Calculated properties

crystal & symmetry & case & theory & remark & result & expt. \\
\hline
SnHfS2Te2 & P2/m & sheet, 1L nanosheet & r2SCAN+D3(BJ) & - & density of states within about 0.2 eV of the Fermi level 0.132 states/eV per atom & - \\
(010) Y5LaAs6 surface & C2/m & 6.2 Å thick & optB88-vdW & - & density of states within about 0.2 eV of the Fermi level 0.497 states/eV per atom & - \\
chalcopyrite-type zinc tin antimonide & - & - & HISS & - & calculated widest gap near the Fermi level 0.704 eV; calculated gap between filled and empty levels 0.704 eV & band gap 0.4 eV \\
(010) MoW2Nb surface & Immm & 6.7 Å thick & AM05 & - & work function 4.4 eV & - \\
Sn2PtPdS8 & P-1 & - & rev-vdW-DF2 & - & calculated band gap 0.5 eV & - \\
Cd2HgSSe2 & P3m1 & - & r2SCAN & - & electron effective mass 0.05 electron masses & - \\
PdZrSi & P31m & gallium-for-silicon substitution (next to 6 Pd and 3 Zr), 1/9 substitution & PBEsol & - & density of states within about 0.4 eV of the Fermi level 0.508 states/eV per atom & - \\
NbPd8 & - & (100) film, about 8 Å thick ({110} on the underlying cubic axes), with Pt for the outermost Pd & PBEsol & - & mean distance to the nearest neighbour 2.674 Å; height between the outermost atoms 6.783 Å; distance from a replaced site to the nearest atom of the rest of the film 2.653 Å & - \\
NiGdP & P63/mmc & aluminum-for-nickel substitution, 1/12 substitution & PBEsol & - & density of states within about 0.4 eV of the Fermi level 0.506 states/eV per atom; spin polarisation near the Fermi level 3.32 %; net spin moment of the cell 86.14 μB; largest spin moment on one atom 7.029 μB & - \\
PtPd3Ga4 & R3 & In substituting for Ga (next to 6 Ga, 6 Pd and 1 Pt), 1 in 16 & r2SCAN & - & substitution energy 0.4 eV & - \\
(11-20) AlGaPd6Ba2 surface & R-3 & 10.0 Å thick & PBEsol & - & work function 3.7 eV & - \\
(10-10) Ir2Cr surface & P-62m & 12.4 Å thick & PBEsol & - & density of states within about 0.2 eV of the Fermi level 1.067 states/eV per atom; spin polarisation near the Fermi level 9.59 %; largest spin moment on one atom 2.083 μB & - \\
Y4SiGeS2 & I-4m2 & - & HSE03 & - & calculated band gap 0.0 eV & - \\
(100) Ni3Sr2 surface & Immm & 4.2 Å thick & HISS & doubtful: it includes the strain energy of another functional's geometry & surface energy 0.8 J/m² & - \\
BiY2LaTe2 & C2/m & - & r2SCAN & - & transverse speed of sound in a polycrystal 2.087 km/s; elastic Debye temperature 218.8 K & - \\
NbTaY2O8 & Cm & vanadium-for-tantalum substitution, 1/4 substitution & HSE06 & - & substitution energy 2.6 eV & - \\
Bi2ScSeS3Cl & Cm & - & PET-OMat-S (machine-learned potential) & doubtful: it relaxed to a cell whose proportions differ from the given one's by over 8% & bulk modulus 30 GPa & - \\
SnPb3SSe3 & Amm2 & neutral tin vacancy, vs. pure elements, 32 atoms/cell & r2SCAN & - & formation energy 1.1 eV & - \\
(001) Bi2Ba4S surface & C2/m & 8.4 Å thick & r2SCAN & - & surface energy 0.4 J/m² & - \\
ZnSr2Te2F2 & P-4m2 & indium-for-zinc substitution, 1/4 substitution & r2SCAN+rVV10 & - & substitution energy 1.3 eV & - \\
AlRhU & P-62m & iridium-for-rhodium substitution (next to 6 Al and 3 U), 1/9 substitution & HISS & - & density of states within about 0.4 eV of the Fermi level 0.440 states/eV per atom; spin polarisation near the Fermi level 3.39 %; net spin moment of the cell 20.32 μB; largest spin moment on one atom 1.992 μB & - \\
double perovskite strontium aluminum niobate & - & nickel-for-aluminum substitution, 1/4 substitution & r2SCAN & doubtful & substitution energy 6.1 eV & - \\
(110) Pd2HfSr surface & P4/mmm & 7.2 Å thick & optB88-vdW & doubtful: it includes the strain energy of another functional's geometry & surface energy 1.1 J/m² & - \\
(100) AgW surface & Cmme & 6.3 Å thick & HSE06 & - & density of states within about 0.2 eV of the Fermi level 0.483 states/eV per atom & - \\
(010) TaZrC2 surface & Pmmn & 9.1 Å thick & mBEEF & - & density of states within about 0.2 eV of the Fermi level 0.192 states/eV per atom & - \\
(101) Au3TiMg2 surface & P4/mmm & 12.0 Å thick & r2SCAN & - & density of states within about 0.2 eV of the Fermi level 0.531 states/eV per atom; spin polarisation near the Fermi level 17.18 %; largest spin moment on one atom 1.060 μB & - \\
AlAu5 & P-62m & neutral hydrogen interstitial defect, in the gold-rich limit, using a cell of 36 atoms & HSE06 & doubtful: it includes the strain energy of another functional's geometry & formation energy 1.1 eV & - \\
(100) BiCoLa3 surface & I4/mcm & 3.7 Å thick & WC & - & calculated band gap 0.0 eV & - \\
palladium selenite & - & sheet & MS1 & - & electron affinity 4.1 eV & - \\
MnCoO4 & C2/m & sheet, 2 layers & HISS & doubtful: this k-mesh is coarse for a metal & electron affinity 6.8 eV & - \\
Hg3Zn5Be2Te10 & Pm & - & PBEsol & - & volume 29 Å³ per atom & - \\
MnTe2 & Pa-3 & (001) surface, 12.6 Å film & PBEsol & - & magnetic moment 0.7 μB per atom & - \\